Within DFT (PBE), CsCl-type SiRu (Pm-3m) is found to have a compression modulus of 255 GPa.

Nb4TiC2N3 (R3m) was studied in PET-MAD-S 1.6 (machine-learned potential), where its compression modulus equals 247 GPa.

Within MACE-MPA-0 (machine-learned potential), ordered Cd0.5Zn0.5Sc2O4 (F-43m) is found to have a compression modulus of 144 GPa.

Nb2PbSrO6 (P4/mmm) was studied in SevenNet-l3i5 (machine-learned potential), where its compression modulus equals 162 GPa.

Cd4SSe2Te (P3m1) was studied in PET-MAD-S 1.6 (machine-learned potential), where its compression modulus equals 47 GPa.

YP (Fm-3m) was studied in DFT (PBE), where its compression modulus equals 86 GPa.

Within optB88-vdW, SnTiTe4 (P2/m) is found to have a compression modulus of 29 GPa.

Zn6CdSe3Te4 (R3m) was studied in PET-MAD-S 1.6 (machine-learned potential), where its compression modulus equals 50 GPa.

Within PET-MAD-S 1.6 (machine-learned potential), VScH2 (Pmmm) is found to have a compression modulus of 107 GPa.

Within PET-OMAD-S (machine-learned potential), In6P2AsSb3 (Pmm2) is found to have a compression modulus of 49 GPa.

Pt3RbCsS4 (Cmcm) was studied in MACE-MPA-0+D3(BJ) (machine-learned potential), where its compression modulus equals 38 GPa.

YSc2GaN4 (I4/mmm) was studied in DFT-LDA, where its compression modulus equals 207 GPa.

Within GFN1-xTB (tight binding), ordered Ga0.4Al0.6P0.6As0.4 (R3m) is found to have a compression modulus of 66 GPa.

ordered Ge0.25Si0.75C (P3m1) was studied in PET-OMat-S+D3(BJ) (machine-learned potential), where its compression modulus equals 208 GPa.

Al8C3Si3 (C2/m) was studied in PET-OMat-S (machine-learned potential), where its compression modulus equals 92 GPa.

Within PET-OMat-S (machine-learned potential), Al7Ag (P-6m2) is found to have a compression modulus of 77 GPa.

Within PET-MAD-S 1.6 (machine-learned potential), AgLuAs4O12 (P-1) is found to have a compression modulus of 43 GPa.

ordered Si0.5Sn0.5 (Pmma) was studied in PET-OMAD-S (machine-learned potential), where its compression modulus equals 58 GPa.

Measurements on S (orthorhombic, Fddd) find a bulk modulus of 7.7 GPa. Within PBE+D3(BJ), S (P3221) is found to have a compression modulus of 19 GPa.

TaSrNO2 (C2/m) was studied in DFT (PBEsol), where its compression modulus equals 184 GPa.

Measurements on unstrained FePt (P4/mmm) find a bulk modulus of 208.1 GPa (293 K, electromagnetic acoustic resonance). Within EAM (force field), FePt (Pm-3m) (same cell size and shape as CoFe) is found to have a compression modulus of 385 GPa.

AlGa2P2Sb (P3m1) was studied in PET-OMAD-S (machine-learned potential), where its compression modulus equals 68 GPa.

Al4NiCoRu2 (R-3m) was studied in PET-OMat-S (machine-learned potential), where its compression modulus equals 185 GPa.

Within DFT (r2SCAN), TiNb3O8 (Cmmm) is found to have a compression modulus of 255 GPa.

CoNiCu (P3m1) was studied in SevenNet-0 (machine-learned potential), where its compression modulus equals 170 GPa.

Nb2Zr4C3N3 (P-3m1) was studied in PET-OMat-S (machine-learned potential), where its compression modulus equals 246 GPa.

Within EAM (force field), AgCo4 (C2) is found to have a compression modulus of 162 GPa.

Within DFT (PBE), ordered LiTa0.5Nb0.5O3 (P4/m) is found to have a compression modulus of 147 GPa.

Bi3Na (Pm-3m) was studied in DFT (r2SCAN), where its compression modulus equals 44 GPa.

Within DFT (PBEsol), GaScIn2O6 (P-6m2) is found to have a compression modulus of 175 GPa.

Within DFT-LDA, Bi2Zn3S2Cl8 (C2/m) is found to have a compression modulus of 52 GPa.

ScSrLi3Te4 (P-43m) was studied in SevenNet-0+D3(BJ) (machine-learned potential), where its compression modulus equals 28 GPa.